DFT results

When orthorhombic C2 N2 S1 (#61) (biaxially strained by +3% in the (100) plane) is calculated with rVV10, the volume is 17.5 Å³ per atom. In experiments on unstrained C2 N2 S1 (Pbca), the volume is 18.88 Å³/atom (diffraction).
We ran OFR2 on MoIrCo6 (P4/mmm) and found that its formation energy is 0.06 eV per atom.
We ran MACE-MPA-0 (machine-learned potential) on hexagonal C2 Mo1 Nb1 (#187) and found that its elastic constant C44 is 75.68 GPa, its Poisson's ratio (Hill average) is 0.361, its longitudinal speed of sound in a polycrystal is 8.039 km/s, its transverse speed of sound in a polycrystal is 3.748 km/s and its elastic Debye temperature is 565.3 K.
When hexagonal Cu3 Ta1 (#187) is calculated with HSE06 hybrid DFT, the volume is 14.0 Å³ per atom.
When ZnSn3O4 (I4mm) is calculated with r²SCAN+D3(BJ), the mean electron effective mass is 0.33 electron masses.
We ran r²SCAN+D3(BJ) on monoclinic C8H6Se2 (#14) (at the lattice parameters of C8H6S2) and found that its mean distance to the nearest neighbour is 1.214 Å and its mean distance from the Se site to its 2 nearest neighbours is 1.866 Å.
We ran DFT (PBEsol) on RbNaGeF6 (P312) and found that its static dielectric constant is 5.1.
We ran DFT-LDA on orthorhombic Al5 As6 Ga1 (#25) (at a pressure of 0.5 GPa) and found that its calculated band gap is 1.37 eV.
We ran r2SCAN meta-GGA on CsCrTe2 (R3m) (+0.5% biaxial strain in the (0001) plane) and found that its volume is 33.2 Å³ per atom.
We ran RS-DDH on rhombohedral Cs3 F6 Sb1 (#146) (at the lattice parameters of Rb3SbF6) and found that its calculated smallest direct gap is 7.686 eV.
When tetragonal C1 Ga2 Y4 (#139) is calculated with r2SCAN meta-GGA, the formation energy is -0.59 eV per atom.
When tetragonal Ir1 La2 O5 (#87) (biaxially strained by -0.8% in the (100) plane) is calculated with MACE-MPA-0 (machine-learned potential), the volume is 15.1 Å³ per atom.